ordered K₀.₂Na₀.₈Br (R3̄m, no. 166)
functional: HSE
density: 3.066 g/cm^3
mean nearest-neighbour (NN) spacing: 3.041 Å
unit-cell edge length a: 4.321 Å
unit cell dimension c: 53.30 Å
average of the 6 shortest interatomic distances from the Br site: 3.065 Å

SiSnGe₂O₈ (Imm2, no. 44)
functional: GGA-PBEsol
static dielectric constant ε0: 15.6

TaRu₂Ge (Fm3̄m, no. 225)
functional: rev-vdW-DF2
average DOS within approximately ±0.2 eV of the Fermi level: 1.411 states/eV per atom
average Fermi velocity: 1.957 10⁵ m/s

Ti3Mo2Rh (P4/mmm)
functional: SG4
average DOS within approximately ±0.2 eV of the Fermi level: 0.974 states/eV per atom

MgHfPd₂ (Fm3̄m, no. 225)
functional: HSE12+SOC
average DOS within approximately ±0.2 eV of the Fermi level: 0.415 states/eV per atom
average Fermi velocity: 7.999 10⁵ m/s

ZnGaNO (Pmc21)
functional: B3PW91
computed smallest direct gap: 2.934 eV

AgCdVSO₃ (P1, no. 1)
functional: HSE
computed bandgap: 3.07 eV

Ti6MoWCo4 (I4/mmm)
functional: MS-B86bl
E_form: -0.27 eV per atom

ordered Sn₀.₁₂₅Si₀.₈₇₅ (P4̄m2, no. 115), -1.2% equibiaxial strain in (001)
functional: r²SCAN
min. optical phonon freq. at Γ (imag. as negative): 80.23 cm-1
average κL at 300 K: 47.58 W/mK
κ_lat ⊥ c at 300 K: 56.64 W/mK
lattice thermal conductivity in the c direction at 300 K: 29.46 W/mK
lattice thermal conductivity (κxx + κyy + κzz)/3 at 300 K with one isotope per element: 51.84 W/mK

Ba4Au4BiSb3 (P-43m)
functional: r²SCAN
atomic volume: 32.7 Å³ per atom

Cu₂SbNS₈ (C2, no. 5)
functional: PBEsol+DMFT
computed bandgap: 0.95 eV

MnRh2Al3 (P4/mmm)
functional: DFT-LDA
remark: doubtful: it includes the strain energy of another functional's geometry
E_form: -0.74 eV per atom

FrAgCu₂Se₂ (C2/m, no. 12)
functional: PBEsol+SOC
computed bandgap: 1.51 eV

Ga3AlAs2Sb2 (Cmm2)
functional: r²SCAN
direction-averaged hole mass mh (harmonic mean): 0.116 m0

germanium dioxide (Pnma, no. 62)
functional: GGA-PBEsol
atomic volume: 10.2 Å³ per atom
observed: GeO2 (P42/mnm): volume 9.26 Å³/atom (diffraction)

Mg2Ga2Se5 (P-3m1)
functional: TASK
direction-averaged hole mass mh (harmonic mean): 0.768 m0

Pb₂Sn₂Te₃Se (Cm, no. 8)
functional: HSE
E_form: -0.39 eV per atom

wurtzite boron phosphide (P6₃mc, no. 186), uniaxial [0001] strain of -0.8%
functional: DFT-LDA
total energy per atom referenced to zero strain: 1.286 meV/atom
uniaxial stress (tension positive): -3.914 GPa

MgZn₂Cl₆ (C2/m, no. 12), lattice parameters set to MgCd₂Cl₆ values
functional: r2SCAN+D3(BJ)
computed bandgap: 4.56 eV

Li₅HF₄ (R3̄m, no. 166), +3% equibiaxial strain in (0001)
functional: HSE06+BSE
lowest direct exciton binding energy: 1.826 eV
lowest bright exciton energy: 5.099 eV
n(589 nm) with excitonic effects: 1.596

titanium ditelluride (P6₃mc, no. 186)
functional: HSE06+D3(BJ)
atomic volume: 24.9 Å³ per atom
observed: TiTe2 (P-3m1): volume 26.76 Å³/atom (diffraction)

Y₂LuInO (P4/mmm, no. 123), at a pressure of 15 GPa
functional: TASK
average DOS within approximately ±0.2 eV of the Fermi level: 0.460 states/eV per atom

ZnBe₄S₂Se₃ (Imm2, no. 44)
functional: r²SCAN
min. optical phonon freq. at Γ (imag. as negative): 72.97 cm-1
ε∞ (isotropic average): 5.496
direction-averaged n(0): 2.344

CaAgRhH₆ (F4̄3m, no. 216)
functional: GGA-PBEsol
direction-averaged hole mass mh (harmonic mean): 1.047 m0
polycrystalline shear modulus in the Voigt-Reuss-Hill approximation: 32.71 GPa
Hill-averaged Young's modulus: 83.96 GPa
elastic stiffness constant C11: 102.4 GPa
elastic stiffness constant C12: 45.78 GPa

CsAuCuTe₂ (Cmme, no. 67)
functional: MACE-MPA-0 (machine-learned potential)
remark: without LO-TO splitting
top zone-centre optical mode: 187 cm-1

SnGe5 (P3m1), at 3 GPa
functional: r²SCAN
unit-cell edge length a: 4.065 Å
unit cell dimension c: 9.983 Å
density: 5.601 g/cm^3
mean nearest-neighbour (NN) spacing: 2.453 Å
minimum first-shell distance around Sn: 2.545 Å
longest Sn bond length in the first coordination shell: 2.611 Å

Na₂Cu₂SSe (Amm2, no. 38)
functional: TASK
CBM effective mass: 0.39 m0

ZrAuZn (P6₃/mmc, no. 194)
functional: HSE
min. optical phonon freq. at Γ (imag. as negative): 82.16 cm-1

Cr₆PdPtN₂ (Fm3̄m, no. 225)
functional: SevenNet-l3i5 (machine-learned potential)
atomic volume: 11.4 Å³ per atom

KBC (P-6m2)
functional: DFT-LDA
remark: doubtful: the smearing may have much effect on the result; without LO-TO splitting
top zone-centre optical mode: 951 cm-1

GaAl3N4 (R-3m), -2% biaxial strain in the (0001) plane
functional: r²SCAN
unit-cell edge length a: 2.829 Å
unit cell dimension c: 28.43 Å
density: 5.226 g/cm^3
mean nearest-neighbour (NN) spacing: 2.008 Å
minimum first-shell distance around N: 1.996 Å
longest N bond length in the first coordination shell: 2.061 Å

zinc-blende gallium antimonide, +2.4% shear, axes [001] and [110]
functional: N12
min. optical phonon freq. at Γ (imag. as negative): 215.7 cm-1